First-principles data

- cubic CdLa2Te4 (Fd-3m): r²SCAN+rVV10 V/N 39.0 Å³ per atom
- rhombohedral B9C2N9 (R3m): r²SCAN+rVV10 V/N 5.8 Å³ per atom
- hexagonal CuMgSm (P-62m): r2SCAN V/N 22.1 Å³ per atom
- hexagonal CuSe (P6_3mc): r2SCAN V/N 20.1 Å³ per atom [observed: CuSe (P63/mmc): volume = 19.31 Å³/atom (diffraction)]
- rhombohedral Pt9Y2La (R-3m): r2SCAN V/N 18.6 Å³ per atom
- orthorhombic SnCa (Cmcm): r2SCAN V/N 30.3 Å³ per atom
- trigonal Ru3B (P-3m1): r2SCAN V/N 11.8 Å³ per atom
- rhombohedral TiLu3O6 (R-3): r²SCAN+U V/N 13.1 Å³ per atom